1. MoPt2-type Ni₂Cr: r²SCAN crystal density 8.881 g cm⁻³, average nearest-neighbor distance 2.439 Å, lattice parameter a 2.442 Å, unit cell dimension b 3.542 Å, cell length c 7.324 Å, Cr-site bond length averaged over the 12 nearest neighbours 2.462 Å [measured: a = 2.508 Å (polycrystal, synchrotron XRD, on the paper's own axes)]
2. BaLa2O4 (space group Cmcm): HSE06 calculated bandgap 4.03 eV